Simulation summary

Formula, Symmetry, System, measured, Method, Cell volume per atom [Å^3/atom]
MgHfF6, Fm-3m, -, -, HSE06, 15.9
PbBiSe2Br, C2/m, -, -, r2SCAN+rVV10, 31.3
Na2BaSe2, Pnma, -, -, r2SCAN+rVV10, 28.6
BeSiO3, Ibam, -, -, r²SCAN, 11.4
Cr5O12, R32, -, -, r2SCAN+U, 14.8
AgNbF7, P1, -, -, r²SCAN, 13.7
BaMnCuP2, P42/mmc, -, -, r²SCAN, 20.3
Na8Ta2S9, P-1, no spin, -, r²SCAN, 25.5
K4Ra2SnAs4, P61, -, -, r2SCAN+rVV10, 35.7
CsLiNpSe2S, Cmcm, -, -, r²SCAN, 29.3
Eu2TeI2, P-3m1, -, -, r2SCAN+rVV10, 39.9
KLa2TaO6, P21/c, -, -, r²SCAN, 15.5
Ca2Ir3Pt3B4, P6/mmm, -, -, r²SCAN, 13.7
Ce2Os3Pt, P63/mmc, nonmagnetic calculation, -, PBE, 18.7
Rb2PdC2, P-3m1, -, volume = 26.30 Å³/atom (diffraction), r²SCAN, 26.5
Ni3In4Ga3, Im-3m, -, -, r²SCAN, 17.6